When Y2PdAg (space group P4/mmm) is calculated with OFR2, the formation energy is -0.6 eV per atom.
We ran MS2 on MgHfIrZn (space group F-43m) (on the lattice of MgTiIrZn) and found that its density of states N(E) averaged over approximately EF ± 0.2 eV is 0.521 states/eV per atom and its avg. Fermi velocity vF is 4.933 10⁵ m/s.
When IrCrO4 (space group Cmmm) is calculated with r2SCAN+rVV10 (remark: doubtful), the magnetization M is 0.2 μB per atom.
When SrMgZnGa₂ (space group #119) (at 4 GPa) is calculated with HISS, the density of states N(E) averaged over approximately EF ± 0.2 eV is 0.355 states/eV per atom.
When Zr₂FeGe (space group #11) is calculated with r²SCAN, the mass density is 7.247 g cm⁻³, the mean NN distance is 2.570 Å, the unit cell dimension a is 5.436 Å, the lattice parameter b is 3.836 Å, the cell parameter along the c axis is 7.295 Å and the interaxial angle β in the conventional cell is 110.5 °.
We ran SCAN on LaRuIrP₂ (space group #119) and found that its formation energy is -1.1 eV per atom.
We ran GGA-PBEsol on Cs₂Cd₂F₄BrCl (space group #107) (remark: doubtful) and found that its direction-averaged hole mass mh (harmonic mean) is 3.116 m_e.
We ran rVV10 on MgZnPb2Br8 (space group C2/m) (-4.5% uniaxial strain along [010], other dimensions held) and found that its calculated Eg (direct) is 2.594 eV.
When LaYPd2 (space group P4/mmm) is calculated with r2SCAN+SOC, the density of states N(E) averaged over approximately EF ± 0.2 eV is 0.738 states/eV per atom and the avg. Fermi velocity vF is 5.030 10⁵ m/s.
When TlCu₂InCl₆ (space group #148) is calculated with r²SCAN, the conduction-band effective mass is 0.48 m_e.
When Si2S3O (space group C2) (+2% biaxial strain in the (010) plane) is calculated with HSE, the longest S–X distance (X = first-shell neighbor) is 2.145 Å and the relative change in the (010) interplanar spacing is -0.805 %.
We ran HSE on ilmenite-type magnesium metagermanate (+1% uniaxial strain along [0001]) and found that its calculated Eg (direct) is 6.019 eV. Measurements on unstrained MgGeO3 (Pbca) find an optical gap of 5.68 eV (polycrystal, 295 K, diffuse reflectance).
When BaCaIrGa (space group #160) is calculated with PET-OMAD-S (machine-learned potential), the cell volume per atom is 31 Å³ per atom.
When Y2Sb (space group P4/nmm) is calculated with HSE, the single-crystal elastic constant C33 is 157.6 GPa, the single-crystal elastic constant C44 is 36.93 GPa, the polycrystalline Poisson's ratio ν (Hill average) is 0.242, the isotropic aggregate VP is 4.488 km/s, the speed of sound (shear waves, polycrystal) is 2.617 km/s and the elastic Debye temperature θD is 284.1 K.
We ran r2SCAN+D3(BJ)-ATM on NaAgPtF₆ (space group #149) and found that its direction-averaged optical dielectric constant is 2.534, its long-wavelength index of refraction (isotropic average) is 1.592 and its linear birefringence (e-ray index minus o-ray index) is -0.145.
We ran rev-vdW-DF2 on BaSr₂CaTe₄ (space group #10) (+1% biaxial strain in the (100) plane) and found that its strain energy per atom is 1.413 meV/atom and its average in-plane normal stress (+ tensile, − compressive) is 0.598 GPa.
When B6N2P2SbAs (space group P1) is calculated with r2SCAN-L, the direction-averaged hole mass mh (harmonic mean) is 0.469 m_e.
We ran GGA-PBEsol on Sc₃Se₂S₂ (space group #12) (+3% biaxial strain in the (001) plane) (remark: without LO-TO splitting) and found that its ω_max(Γ) is 300 cm-1.
We ran HISS on PdPt3Zn4 (space group P4/mmm) and found that its lowest Γ-point phonon frequency excluding acoustic modes (imaginary reported as negative) is 55.13 cm-1.
When In₂Al₃AsSb₄ (space group #160) is calculated with PET-OMAD-S (machine-learned potential), the formation energy is -0.1 eV per atom.
We ran DD-r2SCANH on InGaAl₂N₄ (space group #82) (+1.5% biaxial strain in the (001) plane) and found that its calculated Eg (direct) is 3.661 eV.
We ran r2SCAN+rVV10 on BaMg2As2 (space group I4/mmm) (on the lattice of BaMg2P2) and found that its calculated Eg (direct) is 1.191 eV.
We ran r²SCAN on rutile GeO2 (space group P42/mnm) (-1% uniaxial strain along [110]) and found that its calculated Eg (direct) is 2.576 eV. As measured, unstrained GeO2 (rutile, P42/mnm) has a band gap of 4.68 eV (10 K, optical absorption).
When K₂YBiSe₂S₂ (space group #10) is calculated with HSE, the formation energy is -1.4 eV per atom.